First-principles data

Calculations on Ni3Sn-type LaAl3 in P63/mmc with DFT (r2SCAN) yield a magnetization M of 0.00 μB per atom.
With DFT (r2SCAN), we obtain for MgCu2 in Fd-3m an enthalpy of formation of -0.13 eV/atom. Experimentally, it has a formation enthalpy of -33.55 kJ/mol (calorimetry).
With DFT (r2SCAN), we obtain for the (0001) surface of RbCu4Sn2 in R-3m a surface energy per unit area of 0.35 J m⁻².
Calculations on Hf2V3Os in R-3m with DFT (r2SCAN) yield an enthalpy of formation of -0.39 eV/atom.